First-principles data

- cubic perovskite yttrium monoaluminate: DSH lowest photon energy hν with α ≥ 10 μm⁻¹ 7.238 eV, optical reflectivity at a wavelength of 589 nm 9.959 %, n(589 nm) 1.922, 589 nm extinction coefficient 0.000, n(193 nm) 2.293, 193 nm extinction coefficient 0.006 [expt.: YAlO3 (Pnma): refractive index 1.95 (single crystal, at 370 nm, Ce-activated)]
- FrKAgAuTe<sub>2</sub> (P3m1), 1/1 superlattice: HSE06 hybrid DFT (remark: doubtful: the gap is so narrow that the bands may be inverted) electron band mass 0.03 m₀
- TaWCo<sub>8</sub>Cu<sub>2</sub> (P-4m2), 2/2 superlattice: DFT (PBEsol) volume 11.3 Å³ per atom
- Ti<sub>3</sub>V<sub>3</sub>MoFe (R-3), 2/2 superlattice: v2-sregTM density of states N(E) averaged over approximately E<sub>F</sub> ± 0.4 eV 1.202 states/eV per atom
- CdAt2 (I-42d): DFT (PBEsol) ΔE<sub>f</sub> -0.58 eV per atom
- NbMoAs<sub>2</sub> (Imm2), 1/1 superlattice: LAK volume 17.4 Å³ per atom
- Mg<sub>2</sub>YLuAu<sub>4</sub>Zn<sub>4</sub> (P2/m), 1/1 superlattice: r2SCAN meta-GGA average distance between Y and its 14 nearest neighbours 3.158 Å, average distance between Lu and its 14 nearest neighbours 3.149 Å
- MgCdAt4 (I-4), 1 + 1 superlattice: DSH calculated E<sub>gap</sub> 3.83 eV
- CsKBa<sub>2</sub>Sb<sub>2</sub> (P-3m1), 1/1 superlattice: HSE06 hybrid DFT VRH shear modulus G 14.00 GPa, polycrystalline Young's modulus (Hill) 34.60 GPa, Poisson's ratio (Hill) 0.235, polycrystalline longitudinal sound velocity 2.944 km/s, transverse wave speed c<sub>T</sub> in a polycrystalline solid 1.732 km/s, elastic-constant Debye temperature T<sub>D</sub> 165.8 K
- HfZrO4 (Pm), 1 + 1 superlattice: r2SCAN meta-GGA volume 11.3 Å³ per atom
- RuAl<sub>2</sub> (Pnma): HSE12 calculated E<sub>gap</sub> 0.00 eV [expt.: RuAl2 (Fddd): band gap 0.3 eV (polycrystal, 95% dense, Arrhenius fit of resistivity above 500 K)]
- Hg<sub>3</sub>S<sub>2</sub>Se (Cc): DFT (PBEsol) B<sub>0</sub> 57 GPa
- ScAlTe<sub>3</sub> (Imm2), 1/1 superlattice: DFT (PBEsol) electron band mass 1.14 m₀
- CdHgTe2 (P4/mmm), 3 + 3 superlattice: r2SCAN meta-GGA volume 28.4 Å³ per atom
- WIr<sub>2</sub>Pt<sub>2</sub> (P4/n), 2/2 superlattice: DFT (PBEsol) ΔE<sub>f</sub> -0.22 eV per atom
- MgHfZr (P2/m), 1 + 1 superlattice: DFT (PBEsol) density of states N(E) averaged over approximately E<sub>F</sub> ± 0.4 eV 0.760 states/eV per atom, VRH shear modulus G 47.58 GPa, polycrystalline Young's modulus (Hill) 118.2 GPa, Poisson's ratio (Hill) 0.242, polycrystalline longitudinal sound velocity 4.381 km/s, transverse wave speed c<sub>T</sub> in a polycrystalline solid 2.555 km/s